{"compound": "TlGaSeTe", "system": "2D slab", "method": "GGA-PBE", "calculated minimum direct energy gap [eV]": 1.105}
{"compound": "GaAlNSb", "space_group": "Pmm2", "method": "GGA-PBEsol", "lowest q = 0 optical phonon frequency ν_opt (minus sign if imaginary) [cm-1]": 100.4}
{"compound": "TaNbW2S8", "space_group": "Cmmm", "method": "DFT-LDA", "ΔEf [eV atom⁻¹]": -0.85}
{"compound": "MnPtNi6", "space_group": "Fm-3m", "system": "-1.2% biaxial strain in the (111) plane", "method": "SevenNet-0 (machine-learned potential)", "volume per atom [A^3/atom]": 11.5}
{"compound": "Heusler Co2VSi", "method": "DFT-LDA", "lowest q = 0 optical phonon frequency ν_opt (minus sign if imaginary) [cm-1]": 162.2}
{"compound": "Zn2HfSnO6", "space_group": "R3", "system": "+3% shear strain between [0001] and [11-20]", "method": "r2SCAN meta-GGA", "effective mass of electrons [mₑ]": 0.30}
{"compound": "NbVReWS8", "space_group": "Pmm2", "method": "r²SCAN+D3(BJ)", "density of states within about 0.4 eV of the Fermi energy [states/eV per atom]": 0.495}
{"compound": "Zr2CSi", "space_group": "Pmmn", "method": "GGA-PBEsol", "density of states within about 0.2 eV of the Fermi energy [states/eV per atom]": 0.268}
{"compound": "Sr2Zr2O3Se3", "space_group": "Pmmm", "method": "GGA-PBE", "remark": "doubtful", "effective mass of electrons [mₑ]": 0.21}
{"compound": "InGaAl2O6", "space_group": "R3", "system": "+2% uniaxial strain along [0001], other dimensions held", "method": "r2SCAN meta-GGA", "average nearest-neighbor distance ⟨dNN⟩ [Å]": 1.925, "shortest center-to-vertex distance in the O coordination polyhedron [Å]": 1.892, "longest O–neighbour distance in the first coordination sphere [Å]": 2.268}
{"compound": "1T-nickel ditelluride", "space_group": "P-3m1", "method": "PBE+D3(BJ)", "unit cell dimension a [Å]": 3.836, "lattice constant c [Å]": 5.119, "D_calc [g/cm3]": 7.990, "average nearest-neighbor distance ⟨dNN⟩ [Å]": 2.575, "shortest center-to-vertex distance in the Te coordination polyhedron [Å]": 2.575, "longest Te–neighbour distance in the first coordination sphere [Å]": 2.575, "experiment": "a = 3.86, c = 5.28 Å (C6), density 7.73 g/cm³ (melonite, calculated from X-ray cell)"}
{"compound": "ordered Hg0.25Zn0.75S0.875Se0.125", "space_group": "P3m1", "method": "PBE+U", "effective mass of electrons [mₑ]": 0.13}
{"compound": "ordered Sn0.5Si2Ge1.5C", "space_group": "Cm", "system": "-2% biaxial strain in the (001) plane", "method": "r2SCAN meta-GGA", "unit cell dimension a [Å]": 11.97, "cell length b [Å]": 3.587, "lattice constant c [Å]": 9.009, "D_calc [g/cm3]": 4.612, "average nearest-neighbor distance ⟨dNN⟩ [Å]": 2.065, "shortest center-to-vertex distance in the Si coordination polyhedron [Å]": 1.874}
{"compound": "Bi8Se3S", "space_group": "P3m1", "system": "+0.8% uniaxial strain along [0001]", "method": "PW91", "calculated bandgap [eV]": 0.00}
{"compound": "Hg2SeTe", "space_group": "P3m1", "system": "+2.4% uniaxial strain along [11-20], other dimensions held", "method": "GGA-PBEsol", "average nearest-neighbor distance ⟨dNN⟩ [Å]": 2.718, "shortest center-to-vertex distance in the Te coordination polyhedron [Å]": 2.809, "longest Te–neighbour distance in the first coordination sphere [Å]": 2.850}
{"compound": "L12 Fe3Pd", "method": "WC", "net magnetic moment μ [Bohr magnetons per atom]": 2.12}
{"compound": "CuAu-ordered copper indium sulfide", "system": "at 2 GPa", "method": "GGA-PBEsol", "unit cell dimension a [Å]": 3.875, "lattice constant c [Å]": 5.402, "D_calc [g/cm3]": 4.964, "average nearest-neighbor distance ⟨dNN⟩ [Å]": 2.316, "mean S-site bond distance (CN = 4) [Å]": 2.366, "experiment": "CuInS2 (chalcopyrite, I-42d) at ambient pressure: density 4.75 g/cm³; CuInS2 (P-4m2) at ambient pressure: a = 3.932, c = 5.498 Å (single crystal, single-crystal X-ray diffraction)"}
{"compound": "ordered Sn0.2Si0.8C", "space_group": "R3m", "method": "GFN1-xTB (tight binding)", "calculated minimum direct energy gap [eV]": 2.591}
{"compound": "Cu4In3ScO8", "space_group": "P2/m", "system": "on the lattice of Cu4In3GaO8", "method": "GGA-PBEsol", "calculated bandgap [eV]": 0.71}
{"compound": "ZrSSe", "space_group": "P3m1", "method": "HSE06@PBE", "calculated minimum direct energy gap [eV]": 2.329}
{"compound": "In2Al2O3S3", "space_group": "R3", "method": "GGA-PBE", "unit cell dimension a [Å]": 5.780, "lattice constant c [Å]": 15.59, "D_calc [g/cm3]": 4.725, "average nearest-neighbor distance ⟨dNN⟩ [Å]": 2.172, "shortest center-to-vertex distance in the In coordination polyhedron [Å]": 2.399, "longest In–neighbour distance in the first coordination sphere [Å]": 2.630}
{"compound": "coesite (SiO2)", "space_group": "C2/c", "system": "+0.75% biaxial strain in the (001) plane", "method": "PET-OMat-S (machine-learned potential)", "volume per atom [A^3/atom]": 12.0, "experiment": "unstrained SiO2 (C2/c): volume 11.38 Å³/atom (diffraction)"}
{"compound": "In2TlScBr6", "space_group": "Fm-3m", "system": "at 8 GPa", "method": "GGA-PBEsol", "volume per atom [A^3/atom]": 28.8}
{"compound": "CuGaSiO4", "space_group": "Cc", "system": "-0.5% biaxial strain in the (001) plane", "method": "GGA-PBE", "effective mass of electrons [mₑ]": 1.42}